Computed values

According to an estimate of Ce³⁺'s light (r2SCAN+U ΔSCF and a learned potential's force constants), GdCl3 (gadolinium chloride) (Cmcm) has an estimated Stokes shift of the Ce³⁺ emission of 0.27 eV and an estimated FWHM of each of the two Ce³⁺ emission bands at 300 K of 201 meV.
At the an estimate of Ce³⁺'s light (PBEsol ΔSCF and a learned potential's force constants) level, Lu2MgS4 thiospinel shows an estimated Stokes shift of the Ce³⁺ emission of 0.35 eV and an estimated FWHM of each of the two Ce³⁺ emission bands at 300 K of 234 meV.